Calculated properties

With DFT-LDA, we obtain for the (100) surface of HfO2 (P42/nmc) (8.9 Å film) an ionization potential (IP) of 5.42 eV.
With DFT-LDA, we obtain for the L11 PtCu(11-20) surface (8.2 Å film) (remark: doubtful: the k-mesh, or the interpolation on it, may be too coarse) a DOS near EF (about ±0.2 eV) of 0.827 states/eV per atom.
Calculations on Ta2Nb2V2C5N (Pm) with GGA-PBEsol yield a formation enthalpy of -0.24 eV per atom.
Calculations on the Ga3PSb2(100) surface (I-4m2) (4.2 Å film) with HSE yield an ionization potential (IP) of 5.14 eV.
With RPBE, we obtain for the (001) surface of ReSTe (F-43m) (10.2 Å film) a work function Φ of 4.51 eV.
Calculations on BaPbHfZrO6 (Pmmm) with GGA-PBE (remark: doubtful) yield a direction-averaged hole mass mh (harmonic mean) of 1.661 m0.
Calculations on SnBiSbTe4 (R3m) with r2SCAN+rVV10 (remark: doubtful: it includes the strain energy of another functional's geometry) yield a formation enthalpy of -0.22 eV per atom.
Calculations on In2ScGaAl4N8 (Cm) with PET-OMAD-S+D3(BJ) (machine-learned potential) yield a formation enthalpy of -1.02 eV per atom.
Calculations on a two-dimensional (2D) nanosheet of NiPS3 (C2/m) (2 layers) with r2SCAN+rVV10 (remark: not the ground state) yield an ionization potential (IP) of 5.64 eV. Experiment gives NiPS3 (C2/m) an ionisation energy of 6.2 eV (UV photoelectron spectroscopy).
Calculations on a neutral magnesium vacancy (V_Mg) (site 3 of 7) in Mg10InAs (Amm2) (36-atom cell) with GGA-PBEsol yield a mean radial shift ⟨Δr⟩ of the defect's first neighbours (negative if inward) of -0.050 Å and a max. displacement of host atoms of 0.191 Å.
Calculations on a neutral sulfur vacancy (V_S) in cooperite (PtS) (under -0.75% of biaxial strain in the (001) plane, 32-atom cell) with GFN1-xTB (tight binding) yield a theoretical energy of the lowest unoccupied state relative to the highest occupied state of 0.000 eV.
With GGA-PBE, we obtain for Bi3SbPO4Cl (Cm) an avg. distance from Bi to its 3 NNs of 2.387 Å and an avg. distance from Sb to its 3 NNs of 2.117 Å.
With r²SCAN, we obtain for a neutral phosphorus-on-selenium antisite defect (P_Se) in Mg4P2Se (P4/mmm) (28-atom cell, from the pure elements) an E_f of 1.98 eV.
With GGA-PBEsol, we obtain for MnNbC2 (P63/mmc) a C33 of 729.1 GPa, a C44 of 239.2 GPa, an isotropic Poisson ratio (VRH) of 0.277, a longitudinal sound speed in the polycrystalline material of 8.567 km/s, a polycrystalline transverse sound velocity of 4.759 km/s and an elastic Debye temperature θD of 746.0 K.
Calculations on the (111) surface of gamma′-Ni3Al (Pm-3m) (6.1 Å film) with optB88-vdW yield a DOS near EF (about ±0.2 eV) of 1.031 states/eV per atom, a spin polarisation of the electronic states near the Fermi level of -40.99 % and a maximum site-projected spin moment of 0.273 μ_B.
Calculations on a neutral aluminum vacancy (V_Al) (site 1 of 3) in Al3GaP4 (Cm) (32-atom cell) with rSCAN (remark: doubtful: the moment doesn't fit the electron count, so bands are partly filled on this k-mesh) yield a theoretical max. energy gap near EF of 1.330 eV and a theoretical energy of the lowest unoccupied state relative to the highest occupied state of 0.000 eV.
Calculations on substitutional silicon on the phosphorus site (Si_P) (site 2 of 2) in Al4P2AsSb (Pm) (8.33% Si) with GGA-PBE yield a lattice parameter a of 7.054 Å, a unit-cell parameter b of 4.027 Å, a c of 7.093 Å, a mean distance between the dopant and its 4 nearest neighbours of 2.440 Å and a relative change in volume per atom of 0.294 %.
Calculations on the (11-20) surface of MgInAlO4 (R3m) (4.9 Å film) with GGA-PBEsol yield an E_surf of 1.35 J/m2.
Calculations on the Sn2Si3CGe4(010) surface (Cm) (7.8 Å film) with GGA-PBEsol (remark: doubtful: it includes the strain energy of another functional's geometry) yield an E_surf of 0.76 J/m2.
Calculations on Zr3Fe4Sb2 (P31m) with GGA-PBEsol yield a DOS near EF (about ±0.4 eV) of 0.913 states/eV per atom.
Calculations on the Zn2SnO4(010) surface (Pbam) (14.6 Å film) with r²SCAN yield an average nearest-neighbor distance of 1.943 Å, a geometric slab thickness excluding atomic radii of 12.25 Å and a shortest nearest-neighbor distance of 1.874 Å.
Calculations on a neutral zirconium vacancy (V_Zr) in Hf2ZrCN2 (I4/mmm) (30-atom cell, from the pure elements) with r²SCAN (remark: doubtful: it includes the strain energy of another functional's geometry) yield an E_f of 5.43 eV.
With GGA-PBE, we obtain for Hf4ZrC5 (R-3m) a formation enthalpy of -1.00 eV per atom.
Calculations on DyTaO4 (P2/c) with PBEsol+U (remark: not the ground state) yield a maximum site-projected spin moment of 4.937 μ_B.
Calculations on a sheet of MoSeTe (P63mc) (3 layers) with rev-vdW-DF2 (remark: doubtful) yield an EA of 3.66 eV.
With r²SCAN, we obtain for Ag2SbPS6 (Cm) (remark: doubtful: the cell and its end members may not have kept one structure) a ΔE_mix vs. C2/m AgPS3 and C2/m AgSbS3 of 5.170 meV/atom.
With GGA-PBEsol, we obtain for the (10-10) surface of wurtzite MgTe (P63mc) (15.8 Å film) an EA of 3.48 eV.
Calculations on the ScInO3(10-11) surface (R-3) (13.2 Å film) with r²SCAN yield an ionization potential (IP) of 6.34 eV.
With rSCAN, we obtain for substitutional carbon on the boron site (C_B) in hexagonal ReB2 (1 in 16) (remark: doubtful) a DOS near EF (about ±0.4 eV) of 0.190 states/eV per atom.
With r²SCAN, we obtain for the antifluorite Li2Se(111) surface (Fm-3m) (6.9 Å film) an EA of 1.07 eV.
With r2SCAN+rVV10, we obtain for a two-dimensional (2D) nanosheet of Sn2BiSb3Te8 (Pm) (1 layer) an ionization potential (IP) of 5.03 eV.
With GGA-PBEsol, we obtain for the δ-TiN(001) surface (6.3 Å film) an average nearest-neighbor distance of 2.041 Å, a geometric slab thickness excluding atomic radii of 4.347 Å and a shortest nearest-neighbor distance of 1.974 Å.